DFT results

At the DFT-PBEsol level, CoNiSi4 (cobalt nickel silicide) (P4/mmm, no. 123) ((001) biaxial strain, ε∥ = -2%) shows an a-axis lattice constant of 3.693 Å and a unit cell dimension c of 5.477 Å. At the DFT-PBEsol level, a Cd substitutional on Mg (Cd_Mg) in MgCu2 intermetallic (R-3m, no. 166) ((111)-oriented, in-plane biaxial strain of -1.5%, 1 of 8 sites doped) shows an a-axis lattice constant of 4.835 Å, a unit cell dimension c of 12.18 Å, a ⟨dNN⟩ (dopant site, 16-fold coordination) of 2.898 Å and a change in cell volume per atom of 0.110 %. According to DFT-PBE, Li2MgMn3O8 (lithium magnesium manganese oxide) (R-3m, no. 166) has an a-axis lattice constant of 5.769 Å and a unit cell dimension c of 14.68 Å. According to PBE+D3(BJ), As substituting for Se (site 5 of 5) in Nb4S3Se5 (P3m1) (1 in 15) has an a-axis lattice constant of 3.381 Å, a unit cell dimension c of 23.54 Å, a ⟨dNN⟩ (dopant site, 3-fold coordination) of 2.610 Å and a change in cell volume per atom of -0.942 %. At the DFT-PBEsol level, Th2S3-type Ti2O3 shows an a-axis lattice constant of 7.781 Å, a cell parameter along the b axis of 2.818 Å, a unit cell dimension c of 8.080 Å, a density of 5.388 g/cm^3, a mean nearest-neighbour distance of 2.032 Å and a shortest interatomic contact of 1.986 Å. When it is measured, a = 7.825, b = 2.851, c = 8.097 Å (powder, X-ray diffraction, on the paper's own axes). When Ti2O3 (trigonal, R-3c) is measured, the density is 4.6 g/cm³. According to DFT-PBEsol, Zn substituting for Cu in Cu (Fm-3m) (1 in 27) has an a-axis lattice constant of 3.565 Å, a ⟨dNN⟩ (dopant site, 12-fold coordination) of 2.531 Å and a change in cell volume per atom of 0.559 %. At the DFT-r2SCAN level, ordered W0.75Mo0.25Ge0.25Si1.75 (Pm, no. 6) shows an a-axis lattice constant of 4.540 Å, a cell parameter along the b axis of 4.563 Å, a unit cell dimension c of 7.892 Å and a conventional-cell β of 90.30 °. At the DFT-PBE level, GeSi2N4 (P2_1/m, no. 11) shows an a-axis lattice constant of 7.813 Å, a cell parameter along the b axis of 2.994 Å, a unit cell dimension c of 7.850 Å, a density of 3.846 g/cm^3, a mean nearest-neighbour distance of 1.763 Å and a conventional-cell β of 119.7 °.